Simulation summary

According to LDA (VWN), a sheet of skippenite (Bi2Se2Te) (space group R-3m) (1 layer) has a calculated band gap of 1.07 eV. As measured, bulk Bi2Se2Te (alloy, R-3m) has a band gap of 0.25 eV (ARPES at 10-80 K). According to RPBE, InGaNAs (space group Pmc2_1, no. 26) (remark: doubtful: it includes the strain energy of another functional's geometry) has an E_mix (ref. In2NAs and Ga2NAs, both Pmc21) of 72 meV per atom. According to PBE+D3(BJ), the neutral H interstitial (H_i) in MoVS4 (space group P-6m2, no. 187) (24-site supercell) has an average DOS within approximately ±0.4 eV of the Fermi level of 0.275 states/eV per atom. At the HSE06@PBE level, ordered Al0.5Ga0.5N(11-20) surface (space group P3m1, no. 156) (thickness t = 6.3 Å) shows a calculated band gap of 3.40 eV. At the PBE+SOC level, epsilon-HfH2(1 0 0) surface (space group I4/mmm, no. 139) (thickness t = 5.2 Å) shows an average DOS within approximately ±0.2 eV of the Fermi level of 0.316 states/eV per atom. According to DFT-PBE, a neutral Al vacancy (V_Al) (next to 8 Al and 4 Ta) in Ta2AgAl5 (space group P4/mmm, no. 123) (32 atoms per supercell, pure elements as reference) has a formation energy of 2.80 eV. At the DFT-PBEsol level, a neutral Mo vacancy (V_Mo) in MoTi (space group Pm-3m, no. 221) (32-site supercell) shows an average displacement of first-nearest-neighbor atoms away from the defect site of -0.011 Å and a max. displacement of host atoms of 0.063 Å. According to PET-OMAD-S (machine-learned potential), Zr5CN4 (space group C2/m, no. 12) (remark: without LO-TO splitting) has a top zone-centre optical mode of 596 cm-1. According to PW91, a thin film exposing the (100) face of Fe3C (approx. thickness 8 Å, Os instead of the outermost Fe) has a calculated band gap of 0.00 eV. According to DFT-PBE, ε-Ti2N(1 0 0) surface (thickness t = 5.0 Å) has a work function φ of 3.34 eV. According to DFT-PBEsol, Co2NiSn2S2 (space group C2/m) has a theoretical density of 7.469 g/cm^3, an average nearest-neighbour interatomic distance of 2.291 Å, an a of 9.165 Å, a b of 5.322 Å, a c of 5.336 Å and a conventional unit-cell parameter β of 125.2 degrees. According to DFT (LDA), YSc2N3(0 1 0) surface (space group Immm, no. 71) (thickness t = 4.6 Å) has an ionization potential of 3.13 eV. At the DFT-r2SCAN level, FeNiB2(1 0 0) surface (space group Pmn2_1, no. 31) (thickness t = 7.7 Å) (remark: doubtful: it includes the strain energy of another functional's geometry) shows a surface energy of 3.23 J/m². According to DFT-PBE, ordered Co2Si0.5Ge0.5 (space group Pmc2_1, no. 26) has an average DOS within approximately ±0.4 eV of the Fermi level of 0.910 states/eV per atom, a spin polarisation near the Fermi level of -20.26 % and a highest spin magnetic moment among all atomic sites of 0.731 Bohr magnetons. At the DFT-HSE06 level, cubic RbBH4(0 0 1) surface (space group F-43m, no. 216) (thickness t = 7.0 Å) shows a calculated minimum direct energy gap of 6.694 eV. At the DFT-HSE06 level, a sheet of MoTe2 (remark: doubtful: this k-mesh is coarse for a metal) shows a work function φ of 4.57 eV.